Computed values

TiZrO₄ [Cmmm, No. 65] by B3LYP → theoretical lowest direct band-gap energy E_dir 4.070 eV; vs experiment: TiZrO4 (alloy, Pbcn): band gap = 3.65 eV (diffuse reflectance at room temperature)
Cs2SnBr3I3 [Fmm2], +2.25% biaxial strain in the (001) plane, other dimensions held by HSE06 → theoretical lowest direct band-gap energy E_dir 1.520 eV; vs experiment: unstrained Cs2SnBr3I3 (cubic, Fm-3m): band gap = 1.43 eV
ferroelectric NbLiO₃ [R3c, No. 161] by HSE06@PBE → theoretical lowest direct band-gap energy E_dir 5.494 eV; vs experiment: smallest direct gap = 4.0 eV (single crystal, 298 K, direct transition)
PdSr₄O₆ [R3̄c, No. 167] by HSE06@PBE → theoretical lowest direct band-gap energy E_dir 3.239 eV
RbO₃Br [R3m, No. 160] by HSE06 → theoretical lowest direct band-gap energy E_dir 5.219 eV
NbOCl₃ [P4̄2₁m, No. 113], uniaxial strain ε = +2.4% along [100] by HSE06@PBE → theoretical lowest direct band-gap energy E_dir 4.596 eV
La2WO6 [I-42m], -2% biaxial strain in the (001) plane by HSE06@PBE → theoretical lowest direct band-gap energy E_dir 6.025 eV
Li4ZrCO6 [C2], on the lattice of Li4TiCO6 by r²SCAN+rVV10 → theoretical lowest direct band-gap energy E_dir 4.912 eV